Calculated properties

We ran DFT-r2SCAN on Sr₆C₂₀P₃ (P-1) and found that its cell volume per atom is 15 Å^3/atom.
When huntite-type yttrium gallium borate is calculated with DFT-HSE06, the theoretical lowest direct bandgap is 7.00 eV.
When Ti2AlN (P63/mmc) is calculated with DFT-r2SCAN, the solar absorption efficiency of a flat surface is 47 %, the plasmonic figure of merit −ε′/ε″ at 800 nm is 0.01, the reflectance at 800 nm is 54 %, the visible light transmission (VLT) at 10 nm film thickness is 25 %, the reflectance difference between polarizations at 800 nm is 4 points and the second-highest principal plasma energy divided by the highest is 1.
When IrMgK₃H₆ (P312) is calculated with DFT-r2SCAN, the ω_max(Γ) without LO-TO splitting is 2129 cm⁻¹, the lowest optical phonon frequency is 20 cm⁻¹ and the frequency of H vibrating in phase with its periodic images is 1298 cm⁻¹.
When Hg3SiO2F6 (P-3m1) is calculated with GW (G0W0 from r²SCAN), the theoretical electronic band gap is 4.0 eV.
When Bi₂PbS₄ (R-3m) is calculated with DFT-r2SCAN (remark: without LO-TO splitting), the top zone-centre optical mode is 256 cm⁻¹.
When SnGe₂Te₃ (P3m1) is calculated with a switching path, the ideal polarisation reversal field is 1.0 MV/cm.
When PdTl₂Br₆ (R-3) is calculated with r²SCAN+rVV10, the decomposition energy (negative if stable) is -43 meV/atom.
When GaNi₅P (P4/mmm) is calculated with DFT-r2SCAN, the magnetic moment per atom is 0.0 Bohr magnetons per atom.
We ran r²SCAN+D4 on Ti₂Bi₂PoS₄ (P-6m2) and found that its crystallographic density Dx is 6.44 g/cm3, its decomposition energy (negative if stable) is 94 meV/atom and its density of states at the Fermi level is 0.45 per eV per atom.
When MoCaB₄ (P6/mmm) is calculated with DFT-r2SCAN, the phonon-limited resistivity at 300 K along the most conductive direction (r2SCAN) is 11.07 uOhm cm, the ratio of the largest to the smallest principal resistivity calculated with r2SCAN is 4.02, the phonon-limited electrical resistivity at 77 K from the Ziman formula is 1.05 uOhm cm, the temperature coefficient of resistivity (TCR) due to electron-phonon scattering at 300 K, calculated with r2SCAN is 0.496 % per K, the Drude momentum relaxation time at T = 300 K calculated with r²SCAN is 15.5 fs and the ħω_p (r²SCAN) is 4.63 eV.
We ran DFT-r2SCAN on niobium dioxide (I4₁/amd) and found that its magnetic moment per atom is 0.0 Bohr magnetons per atom.
We ran r²SCAN+rVV10, an upper bound on Rb2Nb2OSe5 (P21) and found that its energy barrier for polarization reversal is 53.5 meV/atom.
We ran r²SCAN+rVV10 on NH3BH3 (Pmn21) and found that its formation energy is -0.3 eV atom⁻¹.
We ran r²SCAN+U on MoMg₃O₆ (R-3) and found that its magnetic moment per atom is 0.0 Bohr magnetons per atom.
We ran optB86b-vdW on TcTa₂SbS₆ (C2/m) and found that its formation energy is -0.9 eV atom⁻¹.
When SnK₃Te₃ (C2/m) is calculated with r²SCAN+rVV10, the formation energy is -1.0 eV atom⁻¹.
When NaRbSeO₃ (P6₃mc) is calculated with derived from HSE06 and from the Bethe-Salpeter equation (on r²SCAN's bands), the photon energy hν of the first singlet exciton (lowest direct HSE06 bandgap minus its binding energy) is 4.00 eV.
We ran DFT-r2SCAN on CaNiGe (Pnma) and found that its crystallographic density Dx is 5.33 g/cm3, its decomposition energy (negative if stable) is 47 meV/atom, its cohesion energy is 4.08 eV atom⁻¹ and its density of states at the Fermi level is 0.63 per eV per atom.
We ran DFT-r2SCAN on NASICON Zr₂Na₄Si₃O₁₂ and found that its cell volume per atom is 13 Å^3/atom. Experiment gives it a volume of 12.56 Å³/atom (diffraction).
We ran r²SCAN's bands fitted to HSE06's (with spin-orbit coupling) on Au3TaTe4 (P-43m) (temperature: 300, bands: hse06, carriers: electrons, doping: 19) and found that its Eg used (HSE06+SOC) is 1.68 eV.
We ran PBEsol, Reuss's bound at 300 K on NbTiSr₂O₆ (I4/m) and found that its Reuss lower bound on the bulk modulus at T = 300 K from GGA-PBEsol is 169 GPa.
We ran DFT-r2SCAN on Ni₂CaSi₂ (I4/mmm) and found that its phonon-limited resistivity at 300 K along the most conductive direction (r2SCAN) is 12.32 uOhm cm, its ratio of the largest to the smallest principal resistivity calculated with r2SCAN is 1.1, its r2SCAN electron-phonon resistivity at 77 K in the Ziman approximation is 1.73 uOhm cm, its temperature coefficient of resistivity (TCR) due to electron-phonon scattering at 300 K, calculated with r2SCAN is 0.382 % per K, its Drude momentum relaxation time at T = 300 K calculated with r²SCAN is 12.3 fs and its ħω_p (r²SCAN) is 5.51 eV.
When thallium fluoride-II is calculated with rev-vdW-DF2, the crystallographic density Dx is 8.45 g/cm3 and the decomposition energy (negative if stable) is -206 meV/atom. In the lab, TlF (Pbcm) shows a density of 8.2 g/cm³.